DFT results

When PtS2 (space group P-3m1, no. 164) is calculated with LDA, the lowest optical phonon at the zone centre (negative if imaginary) is 298.2 cm⁻¹.
When Ga3InN4 (space group Cmmm, no. 65) is calculated with LDA, the volume is 9.9 Å³/atom.
When Ga3P2N (space group Cmc21, no. 36) (+2.4% [001] uniaxial strain) is calculated with PBEsol, the lattice constant a is 10.82 Å, the lattice constant b is 6.209 Å, the lattice constant c is 6.047 Å, the density is 4.662 g/cm³, the mean distance to the nearest neighbour is 2.102 Å and the shortest distance from Ga to its first shell of neighbours is 1.970 Å.
We ran MACE-MPA-0 (machine-learned potential) on SrHfO3 (space group P4/mbm, no. 127) and found that its energy relative to the I4/mcm structure is 6.67 meV/atom.
We ran MACE-MPA-0+D3(BJ) (machine-learned potential) on ScGaO3 (space group P63/mmc, no. 194) and found that its energy of formation is -2.92 eV/atom.
When Li8SiGeO8 (space group Amm2, no. 38) (+0.5% [010] uniaxial strain) is calculated with HSE06, the calculated band gap is 6.29 eV.
When NiPS3 (space group C2/m, no. 12) (-0.5% [100] uniaxial strain) is calculated with PBE+D3(BJ), the volume is 17.6 Å³/atom.
When PbAl2HfO6 (space group Imm2) is calculated with MACE-MPA-0 (machine-learned potential), the lowest optical phonon at the zone centre (negative if imaginary) is -169.7 cm⁻¹.
We ran PBE on Zn5SSe3Te (space group Imm2, no. 44) (biaxial ε_∥ = -1.6%, (001) plane) (remark: doubtful) and found that its static permittivity is 10.8.
We ran GW (G₀W₀@PBE) on rhombohedral LaAlO3 (space group R-3c) (+3% uniaxial strain along [0001]) and found that its calculated smallest direct gap is 5.720 eV. As measured, unstrained LaAlO3 (R-3c) has a band gap of 5.6 eV (single crystal, optical measurement).
When MgCd3Zn4O8 (space group P3m1, no. 156) is calculated with revPBE+D3(BJ), the hole mass (harmonic mean over directions) is 0.433 m_e.
We ran PBEsol on TiC (space group P63/mmc) and found that its density is 4.207 g/cm³, its mean distance to the nearest neighbour is 2.069 Å, its lattice constant a is 3.583 Å, its lattice constant c is 4.252 Å and its mean distance from the Ti site to its 4 nearest neighbours is 2.083 Å. As measured, it has a = 3.06 Å (hexagonal martensite, deformation-induced martensite). As measured, TiC (cubic, Fm-3m) has a density of 4.92 g/cm³ (theoretical).
We ran MACE-MPA-0 (machine-learned potential) on PdIn (space group Pm-3m, no. 221) and found that its energy of formation is -0.51 eV/atom. When PdIn (Pm-3m) is measured, the formation enthalpy is -122.8 kJ/mol, or -0.6364 eV/atom (powder, 320 K, liquid-tin solution calorimetry).
When Ni is calculated with r2SCAN+rVV10, the density of states within about 0.2 eV of the Fermi level is 1.261 states/eV per atom, the mean Fermi velocity is 3.469 10⁵ m/s, the spin polarisation near the Fermi level is -77.40 %, the largest spin moment on one atom is 0.737 μB, the Drude plasma energy (mean over directions) is 7.787 eV and the resistivity times mean free path, ρλ (mean over directions) is 4.393 10⁻¹⁶ Ω m². Experimentally, it has an ordered moment of 0.62 μB (for Ni, neutron scattering) and a plasma energy of 4.9 eV. Experimentally, Ni (Fm-3m) has a product of resistivity and mean free path of 18.3 10⁻¹⁶ Ω m² (film, 295 K, by Fuchs' model, Fuchs-Sondheimer fit of resistivity against thickness).
We ran MACE-MPA-0 (machine-learned potential) on ThFe4Al8 (space group I4/mmm, no. 139) and found that its energy of formation is -0.40 eV/atom.
We ran MACE-MPA-0 (machine-learned potential) on NbTi3O8 (space group Pmm2, no. 25) and found that its bulk modulus is 98 GPa.